First-principles data

formula & symmetry & case & functional & computed energy gap [eV] & lab value \\
\hline
rhombohedral Ge₂Si₃C₂ & R3m & P = 4 GPa & r2SCAN & 0.00 & - \\
cubic V (vanadium metal) & Im3̄m & under uniaxial strain of -1.5% in the [111] direction & HSE06 & 0.00 & unstrained V (Im-3m): band gap 0 eV (a metal, no gap) \\
monoclinic ordered Sc₃Pt₂Al₀.₅Ga₀.₅ & C2/m & - & AM05 & 0.00 & - \\
rhombohedral ordered ZrS₁.₇₅Te₀.₂₅ & R3m & using the Sn₄S₇Te cell parameters & HISS & 1.02 & - \\
trigonal Al₃NPSb & P3m1 & - & HISS & 0.00 & - \\
trigonal Ga₅ScN₆ & P3m1 & using the ScAl₅N₆ cell parameters & HSE06 & 3.85 & - \\
orthorhombic GaAuV₄ & Cmmm & - & HISS & 0.00 & - \\
Ta2NbRu & P4/mmm & - & OFR2 & 0.00 & - \\
PbSnO3 & Pnma & - & DD-r2SCANH & 3.35 & PbSnO3 (Fd-3m): band gap 2.8 eV (powder, UV-vis diffuse reflectance) \\
rhombohedral ordered W₀.₅Mo₀.₅O₃ & R3m & P = 2 GPa & HSE06 & 3.39 & - \\
triclinic ordered BiAl₀.₇₅Ga₀.₂₅O₃ & P1̄ & using the Y₄Al₃GaO₁₂ cell parameters & B3LYP & 4.27 & - \\
α-anhydrous cadmium sulfate & - & - & LDA & 3.50 & - \\